| crystal | symmetry | case | theory | volume [Å³ per atom] | measured |
|---|---|---|---|---|---|
| MoPt2 | Immm | -1% uniaxial strain along [100] | HSE06 | 14.8 | unstrained MoPt2 (Immm): volume = 15.06 Å³/atom (diffraction) |